Computed values

Calculations on orthorhombic strontium hydride with HSEsol yield a calculated energy gap of 3.94 eV.
With rev-vdW-DF2, we obtain for SmCrO3 (Pnma) (remark: in its own antiferromagnetic order; 4f moments left out) a magnetic moment of 0.00 μB/atom.
With DFT (PBEsol), we obtain for bis-boronic acid (P21/c) a formation energy of -1.43 eV/atom. Experiment gives H4B2O4 (phase not stated) a formation enthalpy of -335.6 kcal/mol, or -1.455 eV/atom (single crystal, 298 K, reaction calorimetry).
With r²SCANh, we obtain for ilmenite nickel(II) titanate (R-3) (remark: in its own antiferromagnetic order) a magnetic moment of 0.00 μB/atom. When NiTiO3 (R-3) is measured, the saturation moment per atom is 0.446 μB (in a saturating field, 1.5 K, pulsed-field magnetisation).
With DFT (PBE), we obtain for CABB double perovskite (remark: without LO-TO splitting) a top zone-centre optical mode of 160 cm⁻¹. Experimentally, it has a highest zone-centre phonon of 177.3 cm⁻¹ (single crystal, multi-wavelength Raman spectroscopy).
With PBE0, we obtain for Ga4S7Sn (Pc) a V/N of 23.8 A^3/atom. Experiment gives it a volume of 22.91 Å³/atom (293 K, diffraction).
With vdW-DF-cx, we obtain for chalcopyrite copper gallium telluride a unit-cell parameter a of 6.018 Å and a c lattice constant of 12.010 Å. Experiment gives it a = 6.013, c = 11.93 Å (chalcopyrite, 298 K).
With r²SCAN0, we obtain for Ba3P3O10Cl (Pca21) (on the r2SCAN structure) a calculated energy gap of 8.12 eV.
Calculations on alpha-vanadium(V) oxide (Pmmn) with BEEF-vdW yield a unit-cell parameter a of 3.562 Å, a b-axis length of 11.612 Å and a c lattice constant of 4.874 Å. Experiment gives it a = 3.564, b = 11.512, c = 4.368 Å (292 K, diffraction, on the paper's own axes).
Calculations on SnP2S6 (R3) (on the r2SCAN+rVV10 structure) with QSGW yield a calculated energy gap of 2.86 eV. Experimentally, SnP2S6 (R3) has a band gap of 2.3 eV (layered rhombohedral R3, single crystal, UV-Vis-NIR transmission).
Calculations on Cu2Sc (I4/mmm) with BEEF-vdW yield a unit-cell parameter a of 3.332 Å and a c lattice constant of 8.411 Å.
With rVV10, we obtain for Ca4Al6WO16 (I-43m) a calculated energy gap of 3.61 eV.
Calculations on rutile manganese difluoride with BEEF-vdW yield a unit-cell parameter a of 4.990 Å and a c lattice constant of 3.355 Å. As measured, MnF2 (P42/mnm) has a = 4.874, c = 3.311 Å (diffraction).
With rVV10, we obtain for Bi12GeO20 (I23) an isotropic shear modulus of 32.3 GPa, an isotropic Young's modulus of 82.2 GPa, a polycrystalline Poisson's ratio ν of 0.271, an elastic tensor component C11 of 120 GPa, an elastic tensor component C12 of 29.4 GPa and an elastic tensor component C13 of 29.4 GPa. As measured, Bi12GeO20 (I23) has a shear modulus of 32 GPa, a Young's modulus of 82 GPa, a Poisson's ratio of 0.28, a C11 of 128 GPa (single crystal, 300 K) and a C12 of 29.42 GPa (single crystal, 300 K).
With r²SCAN+rVV10, we obtain for InNbO4 (P2/c) a cohesive energy of 6.03 eV/atom.
With BEEF-vdW, we obtain for pyrite-type nickel disulfide (Pa-3) a local spin moment on Ni of 0.90 μ_B. Measurements on NiS2 (Pa-3) find an ordered moment of 1.2 μB (pyrite, for Ni, antiferromagnetic moment).